Formula  Symmetry  Method  Result  lab value
Sc4C2Se  Cmcm  DFT-r2SCAN  relative change in magnetic moment per unit volumetric strain, (dM/M)/(dV/V) 0.19; bulk modulus (K) 115 GPa  -
AcNpN2I  P21/m  r2SCAN+rVV10  main component Vzz of the EFG tensor at Ac 22.2 ×10²¹ V/m²; EFG asymmetry parameter η at the Ac site 0.33; main component Vzz of the EFG tensor at I -7.13 ×10²¹ V/m²; EFG asymmetry parameter η at the I site 0.76; I NQCC (absolute value) 119 MHz; max. NQR freq. (I) 32.6 MHz  -
rock-salt rubidium chloride  No. 225  r2SCAN+rVV10  volume per atom 35 Å^3/atom  volume 35.60 Å³/atom (diffraction)
BiReO4(OH)2  P1  r2SCAN shifted to the HSE06 gap + spin-orbit coupling  long-wavelength index of refraction 2.28; ε_inf 5.18; refractive index n (λ = 589 nm) 2.41; optical birefringence (λ → ∞) 0.246; refractive-index anisotropy at 589 nm 0.298; Abbe coefficient 12  -
6H-strontium manganese trioxide  -  r2SCAN+U shifted to the HSE06 gap  refractive index perpendicular to the c axis at 589 nm 2.50; index of refraction along c at a wavelength of 589 nm 2.61  -
Cr11 K3 S18  No. 12  DFT-r2SCAN  Pugh ratio (K/G) 1.57; longitudinal sound velocity 5.65 km/s; vt 3.32 km/s; average sound speed v_avg 3.68 km/s; Debye temperature 411 K; minimum lattice thermal conductivity κ_min 0.96 W/(m K)  -
gold(II) sulfate (AuSO4)  No. 61  r2SCAN+rVV10 shifted to the HSE06 gap  refractive index along the a axis at 589 nm 2.16; refractive index at 589 nm for light polarized along b 2.00; index of refraction along c at a wavelength of 589 nm 2.55  -
Mg1 Pt4 Sr1  No. 216  DFT-r2SCAN  interband contribution to ε2 at 0.5 eV 66; interband contribution to ε2 at 0.75 eV 43; interband contribution to ε2 at 1 eV 31; interband contribution to ε2 at 1.25 eV 32; interband contribution to ε2 at 1.5 eV 24; interband contribution to ε2 at 2 eV 16  -
Ba1 Cu2 Ge2  No. 139  DFT-r2SCAN  Cu NQCC (absolute value) 1.07 MHz; max. NQR freq. (Cu) 0.533 MHz; main component Vzz of the EFG tensor at Ge 9.85 ×10²¹ V/m²; EFG asymmetry parameter η at the Ge site 0.00; Ge NQCC (absolute value) 46.7 MHz; max. NQR freq. (Ge) 7.78 MHz  -
Ag1 Ca2 Cu1  No. 11  DFT-r2SCAN  average atomic basin volume of calcium from Bader analysis 16.3 Å^3; average atomic basin volume of copper from Bader analysis 31.8 Å^3; average atomic basin volume of silver from Bader analysis 36.7 Å^3  -
Cd2 Ho1  No. 191  DFT-r2SCAN  holmium 5d occupation number per atom 2.6; holmium 5d band centre (filled states only, Fermi level at zero) -1.77 eV; cadmium 4d occupation number per atom 9.9; cadmium 4d band centre (filled states only, Fermi level at zero) -9.07 eV  -
Ga3 Ir1 Ni2 Ti3  No. 189  DFT-r2SCAN  gallium 4s occupation number per atom 1.2; gallium 4s band centre (filled states only, Fermi level at zero) -7.36 eV; gallium 4p occupation number per atom 2.6; gallium 4p band centre (filled states only, Fermi level at zero) -3.43 eV  -
Br6 Pu1 Rb1 Sn1  No. 1  r2SCAN+rVV10  effective electron mass at 7° to the [1−11] direction 27 m_e  -
As3 S1 Sc8 Te4  No. 166  DFT-r2SCAN  G-modulus 52.1 GPa; Young's modulus of elasticity 128 GPa; Poisson's coefficient ν 0.23; density 5.19 g/cm^3; bulk modulus (K) 79.0 GPa; universal anisotropy index (5G_V/GR + KV/KR − 6) 0.47  -
Al1 Sn1 Zr6  No. 123  DFT-r2SCAN  real part ε1 of the complex permittivity for 633 nm light -1.1; imaginary relative permittivity (2nk) at 633 nm 20  -
As6 Ca3 Mg1 Pa2  No. 12  r2SCAN+rVV10  theoretical spin-orbit-corrected direct band-gap energy 1.20 eV  -